Simulation summary

GFN1-xTB (tight binding) gives Al5P2As3 (I-4m2) an atomic volume of 22 Å³ per atom.
r2SCAN gives WRu4NiAl2 (R-3m) ((10-10) plane strained biaxially by -2.4%) an atomic volume of 13 Å³ per atom.
MACE-MPA-0 (machine-learned potential) predicts that SiC (P3m1) has an atomic volume of 11 Å³ per atom. In the lab, SiC (27-layer polytype, R3m) shows a volume of 10.34 Å³/atom (diffraction).
SevenNet-l3i5 (machine-learned potential) predicts that Ag2Al (Immm) has an atomic volume of 17 Å³ per atom.
PBEsol gives LiMnAs (P4/nmm) ((100) plane strained biaxially by -1%) an atomic volume of 16 Å³ per atom. Experiment gives unstrained LiMnAs (P4/nmm) a volume of 18.72 Å³/atom (diffraction).
PBEsol predicts that Fe7Ni (Pmmm) ((001) plane strained biaxially by -1.5%) has an atomic volume of 11 Å³ per atom.
PET-MAD-S 1.6 (machine-learned potential) predicts that V2N (P42/mnm) has an atomic volume of 11 Å³ per atom.
HSE12 predicts that In8As7Sb (P-4m2) ((001) plane strained biaxially by +3.6%) has an atomic volume of 30 Å³ per atom.